Simulation summary

PBEsol predicts that LiNa2F3 (space group #12) (remark: without LO-TO splitting) has a top zone-centre optical mode of 399 cm^-1. As measured, K2GeF6 (P-3m1) has a highest zone-centre phonon of 630 cm⁻¹ (powder, Raman). r²SCAN predicts that K2GeF6 (space group P-3m1) (remark: without LO-TO splitting) has a top zone-centre optical mode of 611 cm^-1. r²SCAN predicts that rhombohedral KIO3 (space group R3m) (remark: without LO-TO splitting) has a top zone-centre optical mode of 746 cm^-1. r²SCAN gives RbB2F7 (space group C2) (remark: without LO-TO splitting) a top zone-centre optical mode of 1230 cm^-1. r2SCAN+rVV10 gives CaBa3OCl6 (space group #186) (remark: without LO-TO splitting) a top zone-centre optical mode of 409 cm^-1. r2SCAN+rVV10 predicts that PbTeO3 (lead(II) tellurite) (space group #14) (remark: without LO-TO splitting) has a top zone-centre optical mode of 744 cm^-1. r²SCAN predicts that LuAgTe2 (space group #118) (remark: without LO-TO splitting) has a top zone-centre optical mode of 144 cm^-1. r2SCAN+rVV10 predicts that SnRe3As6 (space group #64) (remark: without LO-TO splitting) has a top zone-centre optical mode of 281 cm^-1.